First-principles data

With WC, we obtain for a Te-for-S substitution (next to 1 Sn and 2 Ti) in a sheet of Hf2Ti2SnS10 (sublattice concentration 1/30) a computed widest gap near the Fermi level of 0.446 eV and a computed gap between filled and empty levels of 0.446 eV. With HSE, we obtain for a Sb-for-Hg substitution in Cd3HgS2Te2 (Amm2, no. 38) (sublattice concentration 1/4) a computed widest gap near the Fermi level of 1.289 eV and a computed gap between filled and empty levels of 0.000 eV. Calculations on a neutral Ta vacancy (6-fold site) in KTaO3 (C2/c) (40-atom cell) with GGA-PBEsol yield a computed widest gap near the Fermi level of 3.559 eV and a computed gap between filled and empty levels of 0.067 eV. Measurements on undoped KTaO3 (Pm-3m) find a band gap of 3.5 eV (powder, diffuse reflectance). Calculations on ZnMn3O7 (R-3, no. 148) with GGA-PBEsol (remark: not the ground state) yield a computed widest gap near the Fermi level of 0.915 eV and a computed gap between filled and empty levels of 0.915 eV. With vdW-DF2, we obtain for P substituting for Te (2-fold site) in Al5Sb3Te3 (Pm) (1 in 9) (remark: doubtful) a computed widest gap near the Fermi level of 0.531 eV. With HSE, we obtain for a neutral vacancy on the O sublattice (next to 1 Hf) in Sr4HfCoO8 (Cmmm, no. 65) (28-atom supercell) (remark: doubtful: a hybrid seldom loses a moment, so this one has probably kept a false state from its start) a computed widest gap near the Fermi level of 3.359 eV, a computed gap between filled and empty levels of 3.359 eV, a net spin moment of the cell of 0.000 μB and a largest spin moment on one atom of 0.000 μB. With GGA-PBEsol, we obtain for a Co-for-Tl substitution in NaLa2TlTe4 (P2/m, no. 10) (sublattice concentration 1/4) (remark: doubtful) a computed widest gap near the Fermi level of 0.366 eV. With AM05, we obtain for Ag2SiTe3 (Cc) a computed widest gap near the Fermi level of 0.285 eV and a computed gap between filled and empty levels of 0.285 eV. With GGA-PBEsol, we obtain for an I-for-Te substitution (next to 1 La, 3 Na and 2 Sb) in Na2LaSbTe4 (P2/m, no. 10) (sublattice concentration 1/16) a computed widest gap near the Fermi level of 0.786 eV and a computed gap between filled and empty levels of 0.000 eV. With PBEsol0, we obtain for In substituting for Ga (site 3 of 5) in Ga7BAs4Sb4 (Amm2) (1 in 14) a computed widest gap near the Fermi level of 1.231 eV and a computed gap between filled and empty levels of 1.231 eV. With r²SCAN+D3(BJ), we obtain for a neutral P-on-As antisite (site 3 of 5) in In2Al5P2As5 (Cm, no. 8) (42-atom supercell) a computed widest gap near the Fermi level of 1.398 eV and a computed gap between filled and empty levels of 1.398 eV. With r²SCAN+rVV10, we obtain for a sheet of HfSnPtSe6 a computed widest gap near the Fermi level of 1.216 eV and a computed gap between filled and empty levels of 1.216 eV. Calculations on Ga4P2AsSb (P222_1, no. 17) with HISS yield a computed widest gap near the Fermi level of 1.671 eV and a computed gap between filled and empty levels of 1.671 eV. With GGA-PBEsol, we obtain for a neutral B vacancy in AlBN2 (P-4m2) (32-atom cell) (remark: doubtful: the cell, or its vacuum, may be too small for this result) a computed widest gap near the Fermi level of 1.130 eV and a computed gap between filled and empty levels of 0.000 eV. Calculations on a neutral vacancy on the Lu sublattice in YLuSc2O6 (R3, no. 146) (40-atom supercell) with HSE yield a computed widest gap near the Fermi level of 4.052 eV, a computed gap between filled and empty levels of 1.907 eV, a net spin moment of the cell of 3 μB and a largest spin moment on one atom of 0.742 μB. With HSE, we obtain for Ga3AlP3As (Pmm2, no. 25) a computed widest gap near the Fermi level of 2.139 eV and a computed gap between filled and empty levels of 2.139 eV.